Calculated properties

[DFT (r2SCAN)] RhPd3Sb8 (P2/m): intraband plasma energy at the r2SCAN level = 3.66 eV, line resistivity at 8 nm linewidth and 300 K (square cross-section, r2SCAN) = 33.8 μΩ cm, ρph(77 K) from Ziman's formula with r2SCAN = 4.07 μΩ cm, Drude momentum relaxation time at T = 300 K calculated with r²SCAN = 16.5 fs, r2SCAN relative temperature coefficient of the electron-phonon resistivity, d(ln ρ)/dT, at 300 K = 0.352 % per K, resistivity anisotropy ρ_max/ρ_min (r2SCAN) = 1.86
[DFT (r2SCAN)] SrTeO4 (Pbcn): mean atomic volume = 15.4 Å³/atom [observed: volume = 15.40 Å³/atom (295 K, diffraction)]
[hybrid DFT (HSE06)] SrCdSnSe4 (Ama2): HSE06 hole DOS mass = 1.18 m_e, valence band complexity factor Nv*K* from HSE06 = 1.4, minimum effective mass of holes over all directions at the HSE06 level = 0.64 m_e, largest principal hole effective mass (HSE06) = 1.30 m_e, HSE06 minimum direct VB1–VB2 splitting near the VBM = 0.07 eV, assured p-type complexity factor at the HSE06 level = 1.2
[DFT (r2SCAN)] Zr2SeS5 (Pm): clamped-ion permittivity ε∞ computed with the r2SCAN functional = 7.43
[r²SCANh] zinc-blende GaAs (F-43m): total (electronic + ionic) dielectric constant = 12.7 [observed: static permittivity = 12.8 (zincblende)]
[DFT (r2SCAN)] Ti6GeC4As (P-6m2): heat of formation = -0.98 eV per atom
[DFT (r2SCAN)] Fe7Al (Im-3m): volumetric mass density = 7.28 g/cc, energy above the lowest-energy combination of other phases = 6 meV per atom, E_coh per atom = 4.63 eV per atom, DOS at EF = 0.37 per eV per atom
[r²SCAN+rVV10] Sc2InS (R-3m): volumetric mass density = 4.76 g/cc, energy above the lowest-energy combination of other phases = 27 meV per atom, E_coh per atom = 4.86 eV per atom, DOS at EF = 0.49 per eV per atom
[DFT (r2SCAN)] LaCuS2 (P21/c), (102) surface: specific surface energy = 0.48 J/m²
[hybrid DFT (HSE06)] Ag2MgGeS4 (I-4): calculated direct gap Eg^dir = 2.45 eV
[DFT (r2SCAN)] Ba2YNi3O7 (Pmmm): calculated bandgap energy = 0.00 eV
[DFT (r2SCAN)] Ca3BN3 (P4/mmm): total (electronic + ionic) dielectric constant = 15.7
[r²SCANh] InGaS3 (P61): optical permittivity ε_opt = 5.20, lowest zone-centre optical mode frequency = 40 cm-1, top of the phonon spectrum at Γ with the LO–TO correction applied = 399 cm-1
[DFT (r2SCAN)] Sc4GaTe (Pnma), (101) surface: work function = 3.07 eV
[DFT (r2SCAN)] LiGeTe2 (P-1): heat of formation = -0.50 eV per atom
[G0W0@r²SCAN] Ba2Ag3In2 (Cmcm): inelastic lifetime τ of 2 eV electrons in the G0W0 approximation = 4.4 fs, inelastic mean free path (IMFP) of 2 eV electrons from G₀W₀ = 1.6 nm, inelastic mean free path (IMFP) of 5 eV electrons from G₀W₀ = 0.6 nm, G0W0 hole lifetime at 2 eV = 4.0 fs, hot-hole inelastic mean free path λh at 2 eV from one-shot GW = 1.5 nm
[DFT (r2SCAN)] BaPbSi2O6 (Cmcm): total (electronic + ionic) dielectric constant = 9.7
[DFT-PBEsol] LaCoSb2 (P4/nmm): shear modulus G = 42 GPa, Young's modulus = 106 GPa
[r²SCAN+DMFT at 600 K with a U on the anions] Bi2NiO6 (P42/mnm), double counting: following, kelvin: 600, wavelength: 365 (remark: as a metal, which may be false): PM-phase bandgap Eg in the DMFT calculation of optical spectra = 0.0 eV
[DFT (r2SCAN)] SrCa2CdO4 (Cmmm): heat of formation = -2.65 eV per atom
[DFT (r2SCAN)] LaAu2Al3 (P6/mmm): mean atomic volume = 19.7 Å³/atom
[DFT (r2SCAN)] CaFe2O4-type strontium yttrate: Debye sound velocity = 3.96 km s⁻¹, maximum sound velocity over all directions = 7.24 km s⁻¹, slowest speed of sound in any crystal direction = 3.34 km s⁻¹, characteristic acoustic impedance of the polycrystalline material = 33.7 MRayl, minimum lattice thermal conductivity at 300 K (Cahill model) = 1.07 W/(m·K)
[phonons alone in PBEsol, at 300 K] NiPdSi2 (P21/m): electronic mean free path ℓ at T = 300 K = 9.5 nm
[DFT (r2SCAN)] Ba2Mg6Si3 (P-62m): mean atomic volume = 25.9 Å³/atom